Calculated properties

Pd5CdP (space group P4/mmm), (001) surface; learned potential, on a structure that it relaxed and DFT didn't; hydrogen adatom adsorption energy E_ad predicted by an ML potential on its own relaxed structure: -0.38 eV
RbYZnTe3 (space group R3m); DFT-HSE06; theoretical VBM–CBM gap: 1.82 eV
orthorhombic PtGeP (space group Pbca); r2SCAN+rVV10; net magnetization: 0.00 μ_B/atom
monoclinic CdBrCl (space group P2/m); r2SCAN+rVV10; formation energy: -1.24 eV atom⁻¹
H2N-Si-Si(O)-Cl dimer structure; VASP (PBE, half hole); O 1s BE shift: -1.54 eV; Si 2p binding energy shift of the left atom: 0.44 eV
pure-silica chabazite (silicon dioxide); DD-r2SCANH; E_g^dir − E_g (DD-r2SCANH): 0.02 eV
orthorhombic YNiIn2 (space group Cmcm), (010)-oriented surface; learned potential, on a structure that it relaxed and DFT didn't; nitrogen adatom adsorption energy E_ad predicted by an ML potential on its own relaxed structure: -0.74 eV
cubic TiRh3 (space group Pm-3m); DFT-r2SCAN; net magnetization: 0.00 μ_B/atom
hexagonal SmNiSb (space group P63/mmc), (11-20)-oriented surface; RPBE; O adsorption energy (RPBE): -1.63 eV
fluorite-type MgF2 (space group Fm-3m), (111) surface; DFT-r2SCAN; surface energy per unit area: 0.46 J m⁻²
A15 niobium stannide; DFT-r2SCAN (remark: the magnetic order is undecided); maximum local moment m_max: 0.10 Bohr magnetons; magnetic polarization J: 0.08 T; Fermi-level spin polarization magnitude: 19 %; energy of the lowest non-ferromagnetic order relative to the ferromagnetic state: 2 meV per magnetic atom
cubic trilithium bismuthide (Li3Bi) (space group Fm-3m); HSE06+D3; volume per atom: 16.5 Å³ per atom
beta-SbO2 (space group C2/c); DFT-HSE06; theoretical smallest direct gap: 3.57 eV; vs expt.: SbO2 (Pna21): band gap 3.26 eV (powder, UV-vis absorption at room temperature)
tetragonal Hg2CdZnS4 (space group I-4); DFT-HSE06; theoretical VBM–CBM gap: 1.45 eV
MoAlB MAB phase; r2SCAN+rVV10; theoretical VBM–CBM gap: 0.00 eV; vs expt.: band gap 0 eV (a metal, no gap)
cubic Cu7Sn2S8 (space group F-43m); DFT-r2SCAN; net magnetization: 0.00 μ_B/atom
trigonal K2Pt3 (space group P-3m1); r2SCAN+rVV10; net magnetization: 0.00 μ_B/atom
rock-salt LaO (space group Fm-3m); DFT-r2SCAN; mass per unit volume: 7.54 g/cc; signed distance to the hull of all other phases (positive above): 13 meV atom⁻¹; atomisation energy per atom: 6.44 eV atom⁻¹; total DOS at the Fermi energy: 0.52 per eV per atom
tetragonal CaLu4Pt2Sn (space group I4/mcm); a learned potential, which relaxed it where DFT didn't; volume of the structure optimised with an ML potential alone: 23.94 Å³ per atom; ΔE_f (MLIP-only relaxation): -0.888 eV atom⁻¹; MLIP E_hull (MLIP-relaxed structure): 84 meV atom⁻¹
Sr2LuTaO6 (space group C2/m); r2SCAN, of the electrons alone, at long wavelengths; index of refraction (n): 2.029; birefringence: 0.015
HP-bismuth trioxide; DFT-r2SCAN; mass per unit volume: 9.64 g/cc; signed distance to the hull of all other phases (positive above): 35 meV atom⁻¹; atomisation energy per atom: 3.87 eV atom⁻¹; vs expt.: Bi2O3 (monoclinic, P21/c): cohesive energy 3.573 eV per atom (0 K); Bi2O3 (α (bismite), P21/c): density 9.371 g/cm³ (298 K, X-ray density)
monoclinic BaSrZnCl6 (space group P21); r2SCAN+rVV10; mass per unit volume: 3.55 g/cc; signed distance to the hull of all other phases (positive above): 36 meV atom⁻¹; atomisation energy per atom: 3.96 eV atom⁻¹
ZnTe, doped with 10^16.15 cm⁻³ As, grown at 550 °C with anion share 0.5; HSE (33% exact exchange) defect energies in mass action (remark: an upper limit); log10(compensating charge concentration [cm^-3]): 12
HO/Br-terminated Si dimer (HO–Si–Si–Br); DFT-PBE; steric and strain contribution to the energy: 0.03 eV per dimer; electron removal energy: 5.38 eV